* GeTiO3 (space group P4mm): DFT-PBEsol volume 12.4 Å³ per atom
* Ca2O6SiTi (space group No. 123), uniaxial strain ε = -0.75% along [001]: rigid-ion Morse (force field) volume 10.5 Å³ per atom; vs measured: unstrained Ca2O6SiTi (Fm-3m): volume = 10.17 Å³/atom (diffraction)